{"formula": "cadmium monosulfide", "sg": "P63/mmc, #194", "xc": "PBE", "volume [A^3/atom]": 21.1, "expt.": "CdS (F-43m): volume = 24.81 Å³/atom (diffraction)"}
{"formula": "HfTa5C3O", "sg": "R-3m, #166", "xc": "r2SCAN+rVV10", "volume [A^3/atom]": 13.5}
{"formula": "sodium barium nitride (NaBa3N)", "sg": "Pm-3m, #221", "xc": "r2SCAN", "volume [A^3/atom]": 38.3}
{"formula": "CuB2PS2", "sg": "I-4m2, #119", "xc": "PBE", "volume [A^3/atom]": 13.6}
{"formula": "Ba4HfSb2Se2S", "sg": "R3m, #160", "xc": "HSE06", "volume [A^3/atom]": 34.0}
{"formula": "thallium molybdenum oxide (Tl6Mo2O9)", "sg": "Fm-3m, #225", "case": "spin-unpolarized", "xc": "r2SCAN", "volume [A^3/atom]": 21.9}
{"formula": "SbBO4", "sg": "I41/amd, #141", "xc": "PBE", "volume [A^3/atom]": 9.4}
{"formula": "Tm2TeS2", "sg": "Immm, #71", "xc": "PBEsol", "volume [A^3/atom]": 27.8}
{"formula": "yttrium tantalum ruthenium boride (Y2Ta7Ru3B8)", "sg": "Pmmm, #47", "xc": "PBE", "volume [A^3/atom]": 12.8}
{"formula": "palladium boride (Pd3B)", "sg": "Pnma, #62", "xc": "PBE", "volume [A^3/atom]": 13.0, "expt.": "volume = 12.49 Å³/atom (diffraction)"}
{"formula": "Sr2AlSbO6", "sg": "Fm-3m, #225", "xc": "r2SCAN", "volume [A^3/atom]": 11.7}
{"formula": "vanadium hemicarbide", "sg": "Pnma, #62", "xc": "r2SCAN", "volume [A^3/atom]": 10.8, "expt.": "V2C (Pbcn): volume = 10.99 Å³/atom (diffraction)"}
{"formula": "cesium cobalt fluoride (CsCo2F7)", "sg": "Pbam, #55", "xc": "r2SCAN", "volume [A^3/atom]": 15.1}
{"formula": "barium strontium thorium oxide (BaSrThO4)", "sg": "Pmc21, #26", "xc": "r2SCAN", "volume [A^3/atom]": 18.2}
{"formula": "lutetium tantalum ruthenium germanide (LuTaRu2Ge2)", "sg": "P-62m, #189", "xc": "PBE", "volume [A^3/atom]": 16.6}
{"formula": "spinel mercury chromium selenide", "xc": "HSE06", "volume [A^3/atom]": 22.6}